TiTaCu2 (P2/m) by BLYP -> density of states within about 0.2 eV of the Fermi level 0.830 states/eV per atom, mean Fermi velocity 3.765 10⁵ m/s
cubic Ba2SnSbO6 (Fm-3m) by DFT (PBEsol) -> density of states within about 0.2 eV of the Fermi level 0.084 states/eV per atom, shear modulus (Hill average) 84.14 GPa, Young's modulus (Hill average) 211.3 GPa, elastic constant C11 272.0 GPa, elastic constant C12 80.11 GPa, elastic constant C44 77.07 GPa
tetragonal Nb3RuMo4 (P4/mmm) by r2SCAN+rVV10 -> density of states within about 0.2 eV of the Fermi level 0.901 states/eV per atom
CuHf2As3 (P-4m2) by OFR2 -> density of states within about 0.2 eV of the Fermi level 0.367 states/eV per atom
tetragonal Pt2ZnCu5 (I4/mmm) by HSE12 -> density of states within about 0.2 eV of the Fermi level 0.145 states/eV per atom
Sr2Cr3As2O2 (I-4m2), -3% biaxial strain in the (001) plane, other dimensions held by DFT-LDA -> density of states within about 0.2 eV of the Fermi level 0.605 states/eV per atom, spin polarisation near the Fermi level 44.21 %, largest spin moment on one atom 2.988 μB; vs observed: unstrained Sr2Cr3As2O2 (I4/mmm): ordered moment 2.19 μB (for Cr, 4 K, neutron powder diffraction)
orthorhombic W3Ti (Ama2) by rMS-RPBEl (remark: doubtful) -> density of states within about 0.2 eV of the Fermi level 0.899 states/eV per atom
orthorhombic CoFeB2 (Amm2) by DFT (PBEsol) -> density of states within about 0.2 eV of the Fermi level 0.686 states/eV per atom, mean Fermi velocity 1.954 10⁵ m/s, spin polarisation near the Fermi level -26.30 %, shear modulus (Hill average) 143.4 GPa, Young's modulus (Hill average) 373.4 GPa, largest spin moment on one atom 0.788 μB
orthorhombic W2IrPt (Pmmm) by hybrid DFT (HSE06) -> density of states within about 0.2 eV of the Fermi level 0.416 states/eV per atom, mean Fermi velocity 6.189 10⁵ m/s
tetragonal ruthenium monoboride (I4_1md) by revTPSS -> density of states within about 0.2 eV of the Fermi level 0.623 states/eV per atom, mean Fermi velocity 3.182 10⁵ m/s, energy relative to the P-6m2 structure 77.87 meV/atom
tetragonal CdSnSe2 (P4/mmm) by SCAN -> density of states within about 0.2 eV of the Fermi level 0.172 states/eV per atom
Hf2Au3Zn (P4mm) by DFT (PBEsol) -> density of states within about 0.2 eV of the Fermi level 0.730 states/eV per atom, elastic constant C11 146.2 GPa, elastic constant C12 161.0 GPa, elastic constant C13 143.3 GPa, elastic constant C33 198.2 GPa, elastic constant C44 43.28 GPa
Nb2Au (I4/mcm) by DFT (r2SCAN) -> density of states within about 0.2 eV of the Fermi level 0.885 states/eV per atom, Drude plasma energy (mean over directions) 3.782 eV, Drude plasma energy (in the basal plane) 3.627 eV, Drude plasma energy (along c) 4.074 eV, resistivity times mean free path, ρλ (mean over directions) 13.26 10⁻¹⁶ Ω m², resistivity times mean free path, ρλ (in the basal plane) 14.26 10⁻¹⁶ Ω m²
Hf2RuCu (Fm-3m) by TM -> density of states within about 0.2 eV of the Fermi level 0.695 states/eV per atom, mean Fermi velocity 3.775 10⁵ m/s
rhombohedral nickel(II) telluride (R-3m), +2% [1-100] uniaxial strain, lateral dimensions fixed by HSE06+D3(BJ) -> density of states within about 0.2 eV of the Fermi level 0.479 states/eV per atom, mean Fermi velocity 7.176 10⁵ m/s, energy relative to the unstrained cell 1.773 meV/atom, uniaxial stress, positive in tension 1.601 GPa
trigonal Ni2In3 (P-3m1) by r2SCAN+SOC -> density of states within about 0.2 eV of the Fermi level 0.308 states/eV per atom
Zn7Rh (Fm-3m) by HSE12s+SOC (remark: doubtful) -> density of states within about 0.2 eV of the Fermi level 0.292 states/eV per atom
Ge6SiC (P3m1), -1.5% biaxial strain in the (0001) plane by DFT (PBEsol) -> density of states within about 0.2 eV of the Fermi level 0.091 states/eV per atom, energy relative to the unstrained cell 5.272 meV/atom, mean in-plane stress, positive in tension -2.942 GPa
tetragonal ordered Ta0.8Nb0.2W (P4/mmm) by hybrid DFT (HSE06) -> density of states within about 0.2 eV of the Fermi level 0.619 states/eV per atom
hexagonal Hf2CSi (P6_3/mmc) by PBEsol+SOC -> density of states within about 0.2 eV of the Fermi level 0.329 states/eV per atom
orthorhombic HfNbC (Pmn2_1) by BEEF-vdW -> density of states within about 0.2 eV of the Fermi level 0.410 states/eV per atom
ZrTi2SSe5 (P3m1) by r2SCAN+D3(BJ) -> density of states within about 0.2 eV of the Fermi level 0.151 states/eV per atom
hexagonal WNbGe2 (P-6m2) by DFT (PBEsol) -> density of states within about 0.2 eV of the Fermi level 0.542 states/eV per atom, mean Fermi velocity 4.230 10⁵ m/s, shear modulus (Hill average) 54.44 GPa, Young's modulus (Hill average) 148.9 GPa, elastic constant C11 196.7 GPa, elastic constant C12 159.4 GPa
cubic LaWF6 (Fm-3m), constrained to the ScWF6 lattice by DFT (PBEsol) -> density of states within about 0.2 eV of the Fermi level 1.309 states/eV per atom
tetragonal W2MoSi (P4_2/mmc), constrained to the V2MoSi lattice by hybrid DFT (HSE06) -> density of states within about 0.2 eV of the Fermi level 0.290 states/eV per atom
tetragonal V2Ir3Si (P4/mmm) by optB88-vdW -> density of states within about 0.2 eV of the Fermi level 0.678 states/eV per atom
B20 NiSi (P213), -2.4% uniaxial strain along [111] by DFT (r2SCAN) -> density of states within about 0.2 eV of the Fermi level 0.303 states/eV per atom, energy relative to the unstrained cell 4.199 meV/atom, uniaxial stress, positive in tension -4.600 GPa
cubic PdMn7 (Fm-3m) by DFT (PBEsol) -> density of states within about 0.2 eV of the Fermi level 1.443 states/eV per atom, spin polarisation near the Fermi level 18.03 %, largest spin moment on one atom 1.635 μB
monoclinic PbSiGe2 (C2/m), under uniaxial strain of +3% in the [010] direction by optPBE-vdW -> density of states within about 0.2 eV of the Fermi level 0.075 states/eV per atom
rhombohedral Au2SiSb (R3m), constrained to the Au2GaSb lattice by hybrid DFT (HSE06) -> density of states within about 0.2 eV of the Fermi level 0.411 states/eV per atom, mean Fermi velocity 9.780 10⁵ m/s
orthorhombic La2Ir2Ag (Immm) by hybrid DFT (HSE06) -> density of states within about 0.2 eV of the Fermi level 0.466 states/eV per atom
tetragonal Au3Cd2 (I4/mmm), constrained to the Au3Ag2 lattice by DFT (PBEsol) -> density of states within about 0.2 eV of the Fermi level 0.287 states/eV per atom